1. GaIn₃Se₄ [P6̄m2, #187], S substitutional on Se (SSe) (site 1 of 4), 1/24 substitution: r2SCAN+D3(BJ) unit cell dimension a 3.943 angstrom, c 33.52 angstrom, average distance from the dopant site to its 3 nearest neighbors 2.408 angstrom, change in average atomic volume -0.465 %
2. In₆Cu₇ [R3̄m, #166]: r²SCAN unit cell dimension a 5.230 angstrom, c 27.17 angstrom, crystal density 8.776 g cm⁻³, avg. NN distance r_NN 2.669 angstrom, separation of the closest pair of atoms 2.553 angstrom
3. K₄H₄Se₂Mo₅O₂₃ [C2, #5], N substitutional on O (NO) (site 1 of 24), 1/46 substitution: GGA-PBEsol unit cell dimension a 19.57 angstrom, unit cell dimension b 10.17 angstrom, c 11.79 angstrom, average distance from the dopant site to its 2 nearest neighbors 1.042 angstrom, change in average atomic volume 0.535 %
4. 4Ha-TaSe₂: r2SCAN+D3(BJ) unit cell dimension a 3.448 angstrom, c 25.69 angstrom [expt.: a = 3.43, c = 25.55 Å (4H(a))]
5. VMoCr₂O₆ [R3, #146], Au substitutional on Cr (Au(Cr)) (site 2 of 2), 1/8 substitution: GGA-PBEsol unit cell dimension a 4.884 angstrom, c 14.26 angstrom, average distance from the dopant site to its 6 nearest neighbors 2.490 angstrom, change in average atomic volume 3.760 %
6. MnCu₂AgSe₄ [I4̄2m, #121], Pt substitutional on Mn (PtMn), 1/4 substitution: r²SCAN unit cell dimension a 5.653 angstrom, c 11.15 angstrom, average distance from the dopant site to its 4 nearest neighbors 2.403 angstrom, change in average atomic volume -0.050 %
7. Al₂ZnO₄ spinel [Fd3̄m, #227], Ir substitutional on Al (IrAl), 1/8 substitution: HSE unit cell dimension a 8.145 angstrom, average distance from the dopant site to its 6 nearest neighbors 2.047 angstrom, change in average atomic volume 2.368 %
8. orthorhombic CuGeO₃: r2SCAN+D3(BJ) (remark: not the ground state) unit cell dimension a 8.248 angstrom, unit cell dimension b 2.937 angstrom, c 4.845 angstrom [expt.: a = 8.5, b = 2.93, c = 4.8 Å (diffraction, on the paper's own axes)]